Simulation summary

GaBeSiN3 [No. 9]
functional: r²SCAN
formation energy: -1.14 eV atom⁻¹

Rh3Ti, (111) film, about 13 Å thick, with Ir for the outermost Rh
functional: rVV10
vacuum work function: 5.24 eV

Ti2CO(1 1 0) surface [No. 141], 9.0 Å film
functional: r²SCAN
DOS within ~0.2 eV of E_F: 0.367 states/eV per atom

UOSe [No. 129], neutral interstitial Li, 24-atom cell
functional: PBEsol
DOS within ~0.4 eV of E_F: 1.664 states/eV per atom
near-E_F spin polarization: 93.43 %
total spin moment per cell: 16.88 Bohr magnetons
highest spin magnetic moment among all atomic sites: 1.709 Bohr magnetons

Sb6S2Te7 [No. 12]
functional: HSE06
computed direct gap E_g,dir: 0.549 eV

Cu5Au6 [No. 71], Zn on the Au site (next to 5 Au and 6 Cu), 1 in 18
functional: LDA
remark: doubtful: it includes the strain energy of another functional's geometry
substitution energy E_sub: -0.28 eV

Cd6SSeTe4 [No. 156], P on the Te site (site 3 of 4), 1 in 12
functional: HSE06
computed E_LUMO − E_HOMO: 0.000 eV

hexagonal GaYO3 [No. 185]
functional: mBEEF
remark: doubtful: it includes the strain energy of another functional's geometry
formation energy: -3.03 eV atom⁻¹

delafossite ScCuO2 [R-3m]
functional: HISS
computed widest DOS gap near the Fermi level E_F: 4.543 eV
computed E_LUMO − E_HOMO: 4.543 eV
lab value: optical gap 3.88 eV (3-layer polytype, powder, UV-vis absorption spectra)

Ag5CaF8 [No. 82], Cl on the F site (2-fold site), 1 in 16
functional: LDA
remark: doubtful: it includes the strain energy of another functional's geometry
substitution energy E_sub: 0.92 eV

α-V2O5 [No. 59], Cu on the vanadium site, 1 in 8
functional: HSE06
remark: doubtful: the run may have ended in a false, metastable or unconverged electronic or spin state
computed widest DOS gap near the Fermi level E_F: 0.776 eV
computed E_LUMO − E_HOMO: 0.000 eV
highest spin magnetic moment among all atomic sites: 1.291 Bohr magnetons
lab value: undoped V2O5 (Pmmn): optical gap 2.31 eV (powder, diffuse reflectance)

HfCo2Si2 [No. 139], Mn on the Co site, 1 in 10
functional: HSE06
DOS within ~0.4 eV of E_F: 0.291 states/eV per atom

RhTiBaP2(1 0 0) surface [No. 119], 7.9 Å film
functional: BEEF-vdW
vacuum work function: 3.85 eV

Ni3V2(1 0 0) surface [No. 63], 19.0 Å film
functional: r²SCAN
net spin moment: 0.52 μ_B/atom

InCaF6 [No. 225]
functional: r²SCAN
mean atomic volume: 20.0 A^3/atom

Ag4Pd5(1 0 0) surface [No. 139], 4.2 Å film
functional: r²SCAN
vacuum work function: 4.43 eV

Ti8Co2PdSb4 [C2], Hf substituting for Ti, 1 in 16
functional: vdW-DF3-opt2
DOS within ~0.4 eV of E_F: 0.957 states/eV per atom

ZnAgCr4Se8 [No. 119]
functional: BEEF-vdW
DOS within ~0.4 eV of E_F: 0.328 states/eV per atom
near-E_F spin polarization: 66.79 %
highest spin magnetic moment among all atomic sites: 2.965 Bohr magnetons

GaCu4La [No. 216], Zn on the Cu site, 1 in 16
functional: LDA
remark: doubtful: it includes the strain energy of another functional's geometry
substitution energy E_sub: 0.19 eV

cation-ordered rock salt NbLi3O4, Sc on the Nb site, 1 in 4
functional: v2-sregTM
computed widest DOS gap near the Fermi level E_F: 3.568 eV
computed E_LUMO − E_HOMO: 0.243 eV

Ag5Cu4 [R3], Cd substituting for Ag (site 1 of 3), 1 in 20
functional: r2SCAN+SOC
remark: doubtful: it includes the strain energy of another functional's geometry
substitution energy E_sub: -0.19 eV

AuLiS2 [No. 12]
functional: HSE06
computed widest DOS gap near the Fermi level E_F: 0.700 eV
computed E_LUMO − E_HOMO: 0.368 eV

SnAgPd2 [No. 225], Ni on the Pd site, 25% Ni
functional: LAK
DOS within ~0.4 eV of E_F: 0.467 states/eV per atom

Sr2GdO4 [Pbam], (010) surface, 5.0 Å film
functional: HSE06
remark: doubtful
computed energy band gap: 0.86 eV